Computed values

1. YSc4 (I4/m), (110) surface, 5.2 Å film: HSE06 calculated bandgap energy 0.00 eV
2. L12 PtNi3 (No. 221): HSE06 calculated bandgap energy 0.00 eV
3. ordered CdS0.4Se0.6 (No. 44), (100) surface plane, 4.2 Å film: HSE06 calculated bandgap energy 2.91 eV
4. FrK2As (Fm-3m), (110) surface, 8.8 Å film: HSE06 calculated bandgap energy 0.21 eV
5. Zr2NbIn (No. 123), (110) surface plane, 9.9 Å film: rMS-RPBEl calculated bandgap energy 0.00 eV
6. ordered Li2RhAl0.5Ga0.5 (No. 115): PBEsol calculated bandgap energy 0.00 eV
7. GaAlBAs3 (No. 44): PBEsol calculated bandgap energy 0.60 eV
8. LiH3S2 (No. 12): rev-vdW-DF2 calculated bandgap energy 3.78 eV
9. NbPtGe (No. 62), (010) surface plane, 5.9 Å film: HSE06 calculated bandgap energy 0.00 eV [measured: bulk NbPtGe (Pnma): band gap = 0 eV (metallic, no gap)]
10. HfPd2Cu (Pmmn), (100) surface, 4.5 Å film: r²SCAN calculated bandgap energy 0.00 eV
11. Sr3PbO5 (No. 215): HSE06 calculated bandgap energy 1.74 eV
12. ordered Hf0.4Zr0.6Se0.8Te1.2 (No. 8), two-dimensional structure, 2 layers: r2SCAN+D3(BJ) calculated bandgap energy 0.00 eV